First-principles data

In the lab, MgO (Fm-3m) shows a volume of 9.31 Å³/atom (296 K, diffraction). We ran r²SCAN on magnesia (R-3m) and found that its atomic volume is 9.4 Å^3/atom.
When ilmenite-type zinc metastannate (R-3) is calculated with WC, the atomic volume is 11.6 Å^3/atom.
When BaNaSF (P4/nmm) is calculated with N12, the atomic volume is 22.0 Å^3/atom.
When O1-nickel dioxide is calculated with HSE06+D3, the atomic volume is 10.1 Å^3/atom.
We ran HSE06 on Pb2Rb2S3 (C2/m) and found that its atomic volume is 34.9 Å^3/atom.
When Sn2Ge3S2Se3 (R3m) (P = 1 GPa) is calculated with r²SCAN, the atomic volume is 23.7 Å^3/atom.
As measured, unstrained Sn2S3 (Pnma) has a volume of 23.28 Å³/atom (diffraction). We ran r2SCAN+rVV10 on ottemannite tin sesquisulfide (-0.5% (001) biaxial strain) and found that its atomic volume is 23.6 Å^3/atom.
We ran PET-OMat-S (machine-learned potential) on ZnGa2 (Fm-3m) and found that its atomic volume is 19.1 Å^3/atom.
When Mo2SSeTe2 (P3m1) is calculated with r2SCAN+D3(BJ), the atomic volume is 22.0 Å^3/atom.
When ZnCsAs (C2/m) is calculated with PET-MAD-S 1.6+D3(BJ) (machine-learned potential), the atomic volume is 31.6 Å^3/atom.
We ran PBEsol on RuRh5 (P4/mmm) and found that its atomic volume is 13.5 Å^3/atom.
When Cu2La2Ba2S4TeSe (Amm2) is calculated with PBEsol, the atomic volume is 27.1 Å^3/atom.
We ran PET-OMat-S (machine-learned potential) on LuBiO3 (R-3) and found that its atomic volume is 15.1 Å^3/atom.
When GaCu2BTe4 (I-4) (-1% strain applied along the [100] axis) is calculated with r2SCAN+D4, the atomic volume is 24.0 Å^3/atom.
We ran rev-vdW-DF2 on ThK2Br6 (P-31m) (+2% strain applied along the [11-20] axis) and found that its atomic volume is 39.8 Å^3/atom.
When InZnZrHf (I4/mmm) (P = 10 GPa) is calculated with PET-MAD-S 1.6 (machine-learned potential), the atomic volume is 18.1 Å^3/atom.
When Al4CuSi (R-3m) is calculated with PBEsol, the atomic volume is 16.7 Å^3/atom.
We ran r2SCAN+D4 on Hg4MgSTe4 (I-4m2) (-1.5% (001) biaxial strain) and found that its atomic volume is 32.4 Å^3/atom.
We ran r²SCAN on SnKH (Ama2) and found that its atomic volume is 27.7 Å^3/atom.
We ran EAM (force field) on CuAu2Pt3 (P-3m1) and found that its atomic volume is 15.0 Å^3/atom.
When SnHfO4 (Cmmm) (P = 9 GPa) is calculated with TM, the atomic volume is 11.9 Å^3/atom.
When AuLaO2 (R-3m) (P = 4 GPa) is calculated with PBEsol, the atomic volume is 18.3 Å^3/atom.
When Ag2GeTe2S (Cmc21) is calculated with r2SCAN+SOC, the atomic volume is 28.0 Å^3/atom.
When Ga2AuLa3 (P4/mmm) (-0.75% (001) biaxial strain) is calculated with LDA, the atomic volume is 24.6 Å^3/atom.
When AgAuCs4As2 (C2/m) is calculated with r2SCAN+D3(BJ)-ATM, the atomic volume is 35.9 Å^3/atom.
We ran r²SCAN on Rb3CsTe2 (P-4m2) and found that its atomic volume is 54.2 Å^3/atom.
When GaAl2PAs2 (Imm2) is calculated with LDA, the atomic volume is 21.6 Å^3/atom.
When TiZrS2Se2 (P3m1) is calculated with r2SCAN+rVV10, the atomic volume is 22.8 Å^3/atom.
We ran PBEsol on HfTaAu (P4/nmm) and found that its atomic volume is 18.4 Å^3/atom.
We ran r²SCAN on Ti2PbO5 (Pmmn) (P = 1.5 GPa) and found that its atomic volume is 13.0 Å^3/atom.
We ran HSE06 on PbVO2 (R-3m) (+3% strain applied along the [1-100] axis) and found that its atomic volume is 14.4 Å^3/atom.
We ran optB88-vdW on Ca2BaSeO6 (R-3) and found that its atomic volume is 14.8 Å^3/atom.